First-principles data

compound; symmetry; functional; remark; result; lab value
Ag3(SO4)F; P-43m; r2SCAN; -; "electronic contribution to the dielectric constant 3.43; ionic permittivity 5.27; refraction index 1.85; birefringence 0.000; reflectance R (hν < Eg) 0.089; electronic polarisability 13.3 Å³ per formula unit"; -
Bi3TaO7; C2221; HSE06; -; "electronic contribution to the dielectric constant 5.63; refraction index 2.37; birefringence 0.046; reflectance R (hν < Eg) 0.166; electronic polarisability 23.7 Å³ per formula unit"; -
InVO2(SeO3)2; Pm; r2SCAN; has imaginary modes; "electronic contribution to the dielectric constant 4.08; refraction index 2.02; birefringence 0.434; reflectance R (hν < Eg) 0.114; electronic polarisability 20.4 Å³ per formula unit; ωLO,max 1053 cm⁻¹"; -
molybdenum(IV) telluride; P-6m2; HSE06; -; "electronic contribution to the dielectric constant 14.6; refraction index 3.82; birefringence 1.478; reflectance R (hν < Eg) 0.343; electronic polarisability 15.3 Å³ per formula unit"; "MoTe2 (2H, P63/mmc): electronic permittivity 20.3 (in the basal plane, infrared reflectivity), refractive index 4.84 (at 1550 nm, in the basal plane, spectroscopic ellipsometry); MoTe2 (P63/mmc): size of the birefringence 1.54 (roughly, negative, for light of 1,550 nm, by spectroscopic ellipsometry, on exfoliated multilayer flakes)"
Rb2HgF4; I4/mmm; HSE06; -; "electronic contribution to the dielectric constant 2.24; refraction index 1.50; birefringence 0.017; reflectance R (hν < Eg) 0.039; electronic polarisability 10.1 Å³ per formula unit"; -
tribarium tungstate; P21/c; r2SCAN; -; "electronic contribution to the dielectric constant 4.18; ionic permittivity 23.1; refraction index 2.04; birefringence 0.022; reflectance R (hν < Eg) 0.118; electronic polarisability 20.8 Å³ per formula unit"; -
Cu2Ru3O8; C2/m; HSE06; -; "electronic contribution to the dielectric constant 7.79; refraction index 2.79; birefringence 0.574; reflectance R (hν < Eg) 0.223; electronic polarisability 23.3 Å³ per formula unit"; -
melilite-type Ho2Be2SiO7; -; HSE06; -; "electronic contribution to the dielectric constant 3.29; refraction index 1.81; birefringence 0.035; reflectance R (hν < Eg) 0.083; electronic polarisability 12.8 Å³ per formula unit"; -